Calculated properties

[HSE12s] LaAl2Sb [P4/mmm] (remark: without LO-TO splitting): highest zone-center phonon = 233 cm-1
[EV93] Al3NP2 [P3m1]: electron effective mass = 0.21 m_e
[LAK] BaYAu2 [P4/mmm]: formation energy = -0.81 eV/atom
[r²SCAN] K2LiInCl6 [P-3m1]: volume = 26.6 Å³/atom
[r²SCAN] MgZn7O8 [P3m1], +3% biaxial strain in the (0001) plane: calculated smallest direct gap = 1.555 eV
[HSE] zirconium(IV) carbide [P6/mmm]: density of states within about 0.2 eV of the Fermi level = 0.337 states/eV per atom
[DFT-LDA] Ba2ScO3Cl [P4/nmm]: calculated smallest direct gap = 3.628 eV
[optB88-vdW] LiPtGa [P6_3/mmc]: density of states within about 0.2 eV of the Fermi level = 0.320 states/eV per atom
[TASK] AgTlGeH6 [P312]: density of states within about 0.2 eV of the Fermi level = 0.049 states/eV per atom
[WC] TiGe2O6 [P-31m]: electron effective mass = 1.14 m_e
[HSE06+D3(BJ)] SrTl2O2 [R-3m], on the lattice of CaTl2O2: calculated smallest direct gap = 2.321 eV
[r²SCAN] YAuSTe [R-3m] (remark: without LO-TO splitting): highest zone-center phonon = 284 cm-1
[TPSS] cubic titanium(IV) carbide, +1.5% uniaxial strain along [110]: density of states within about 0.2 eV of the Fermi level = 0.149 states/eV per atom, energy relative to the unstrained cell = 2.486 meV/atom, uniaxial stress, positive in tension = 6.302 GPa
[vdW-DF3-opt2] SrLaIr2P2 [P-3m1]: volume = 21.1 Å³/atom
[HISS] bismuth oxyselenide [I4/mmm], +1% biaxial strain in the (100) plane: volume = 18.4 Å³/atom [experiment: unstrained Bi2O2Se (I4/mmm): volume = 18.49 Å³/atom (diffraction)]
[GGA-PBEsol] HfTiMoZn [F-43m]: bulk modulus = 153 GPa
[r²SCAN] ordered Sc0.5In0.25Al0.25N [Cm]: lattice constant a = 10.45 Å, lattice constant b = 3.146 Å, lattice constant c = 5.430 Å, density = 5.429 g/cm³, mean distance to the nearest neighbour = 2.162 Å, β of the conventional cell = 99.58 °
[GGA-PBEsol] Al5As4Sb [I-4]: hole mass (harmonic mean over directions) = 0.223 m_e, shear modulus (Hill average) = 36.96 GPa, Young's modulus (Hill average) = 93.82 GPa, elastic constant C11 = 109.4 GPa, elastic constant C12 = 42.79 GPa
[PET-MAD-S 1.6+D3(BJ) (machine-learned potential)] HfSSe [P3m1], -4.5% biaxial strain in the (0001) plane: energy relative to the unstrained cell = 46.98 meV/atom, mean in-plane stress, positive in tension = -7.462 GPa
[PBEsol+SOC] LiCuSe [P-6m2]: density of states within about 0.2 eV of the Fermi level = 0.034 states/eV per atom
[DFT-LDA] calcium zirconium hexafluoride [Fm-3m], on the lattice of CaTiF6: calculated band gap = 7.54 eV
[WC] Mg4RhAu [P4/mmm]: calculated band gap = 0.00 eV
[GGA-PBEsol] Cs2AuF [R-3m]: electron effective mass = 0.42 m_e
[LAK] L12 Pt3Ag, +1% uniaxial strain along [110] (remark: doubtful): density of states within about 0.2 eV of the Fermi level = 0.947 states/eV per atom
[GGA-PBEsol] La6AsP2Sb3 [C2/m]: density of states within about 0.4 eV of the Fermi level = 0.241 states/eV per atom, highest zone-centre vibration of the computed cell = 217.3 cm⁻¹, energy of mixing from La2AsSb and La2PSb in the R-3m structure = 1.067 meV/atom
[WC] Au3Cu [Pm-3m], -4.5% uniaxial strain along [111], other dimensions held (remark: doubtful): density of states within about 0.2 eV of the Fermi level = 0.278 states/eV per atom, mean Fermi velocity = 8.947 10⁵ m/s
[r²SCAN] ScPt6Zn [P4/mmm]: volume = 15.2 Å³/atom
[r²SCAN] zinc monoselenide [R3m], -2% biaxial strain in the (0001) plane: lowest optical phonon at the zone centre (negative if imaginary) = 43.51 cm⁻¹
[PET-OMAD-S (machine-learned potential)] ordered Zr3ZnAl0.5In1.5 [I4mm]: shear modulus (Hill average) = 46.23 GPa, Young's modulus (Hill average) = 120.3 GPa, elastic constant C11 = 145.0 GPa, elastic constant C12 = 65.94 GPa, elastic constant C13 = 87.20 GPa, elastic constant C33 = 141.1 GPa
[BEEF-vdW] RhPtCu4 [P4/mmm]: calculated band gap = 0.00 eV
[EAM (force field)] ZrNi5 [Cmmm] (remark: without LO-TO splitting): highest zone-center phonon = 315 cm-1
[r²SCAN] KLi2P [R-3m]: electron effective mass = 0.28 m_e